First-principles data

Calculations on Cs2InCrCl6 (Fm-3m, no. 225) with r²SCAN+U yield a calculated band gap E_g of 1.32 eV. Calculations on LuHfN2Br (R-3m, no. 166) (start: r²SCAN) with GW (G0W0@r²SCAN) yield a calculated band gap E_g of 2.74 eV. With r²SCAN, we obtain for KPtIn4 (P4/mmm, no. 123) a calculated band gap E_g of 0.00 eV. With r²SCAN, we obtain for orthorhombic SrPbO3 (Pnma) a calculated band gap E_g of 1.00 eV. Experimentally, it has a band gap of 1.76 eV (optical). With DD-RSH-CAM with spin-orbit coupling, we obtain for RbCdP (P-6m2, no. 187) a calculated band gap E_g of 1.04 eV. Calculations on BaZn (Cmcm) with GGA-PBE yield a calculated band gap E_g of 0.00 eV. Calculations on Tl2MnSnSe4 (I-42m, no. 121) with HSE06 yield a calculated band gap E_g of 1.04 eV. With r²SCAN+rVV10, we obtain for NiF3 (R-3) a calculated band gap E_g of 0.82 eV. With HSE06, we obtain for YAs2P3 (P21/m, no. 11) a calculated band gap E_g of 0.50 eV. Calculations on Li5Fe6P6 (Cmm2, no. 35) with r²SCAN yield a calculated band gap E_g of 0.00 eV. Calculations on ScZnGa (P63/mmc, no. 194) with r²SCAN yield a calculated band gap E_g of 0.00 eV. With HSE06, we obtain for Ag2ZnGeS4 (Pmn21) a calculated band gap E_g of 1.90 eV. Experiment gives Ag2ZnGeS4 (tetragonal, I-42m) a band gap of 2.5 eV. Calculations on Bi4Ti3O12 (I4/mmm, no. 139) with HSE06 yield a calculated band gap E_g of 2.84 eV. In the lab, Bi4Ti3O12 (phase not stated) shows a band gap of 3.1 eV. With r²SCAN, we obtain for LiCaAs (Pnma) a calculated band gap E_g of 1.55 eV. With r²SCAN, we obtain for ThRh2B2 (Fddd, no. 70) a calculated band gap E_g of 0.00 eV. Calculations on Nb4O9I2 (C2/m) with HSE06 yield a calculated band gap E_g of 1.85 eV. Calculations on CdInCl3 (Pm-3m) with HSE06 yield a calculated band gap E_g of 3.09 eV. Calculations on RbClO4 (I41/amd, no. 141) with PBE0 yield a calculated band gap E_g of 8.35 eV. Calculations on CsNaCa2Bi2 (P-3m1, no. 164) with HSE06 yield a calculated band gap E_g of 1.23 eV. With HSE06, we obtain for Tl5SmTe4 (P-1, no. 2) (remark: 4f levels left out) a calculated band gap E_g of 0.95 eV. Calculations on SrSnP (P4/nmm) with GGA-PBE yield a calculated band gap E_g of 0.00 eV. As measured, it has a band gap of 0 eV (a metal, no gap). Calculations on CoVO4 (Cmcm, no. 63) with r²SCAN yield a calculated band gap E_g of 1.09 eV. Calculations on Rb(ClO4)Ne (Cmcm) with DD-r²SCANH with spin-orbit coupling yield a calculated band gap E_g of 11.24 eV. Calculations on K2SnGeF6 (Pm, no. 6) with HSE06 yield a calculated band gap E_g of 4.88 eV. With r²SCAN, we obtain for KCaBi (P-62m, no. 189) a calculated band gap E_g of 0.61 eV. Calculations on Y2Cu17 (R-3m, no. 166) with r²SCAN yield a calculated band gap E_g of 0.00 eV. Calculations on DyCuS2 (P3m1) with vdW-DF3-opt2 (remark: 4f levels left out) yield a calculated band gap E_g of 1.29 eV. With HSE06, we obtain for NaLiO (Pnma, no. 62) a calculated band gap E_g of 5.43 eV. With r²SCAN, we obtain for CsK3Au4 (Pmm2) (no spin) a calculated band gap E_g of 0.18 eV. Calculations on MoNICl2 (P-1) with HSE06 yield a calculated band gap E_g of 1.54 eV. Calculations on Li2CoCrO4 (Imma) with r²SCANh yield a calculated band gap E_g of 3.00 eV. Calculations on ZnCo4O8 (F-43m, no. 216) with r²SCAN yield a calculated band gap E_g of 0.00 eV.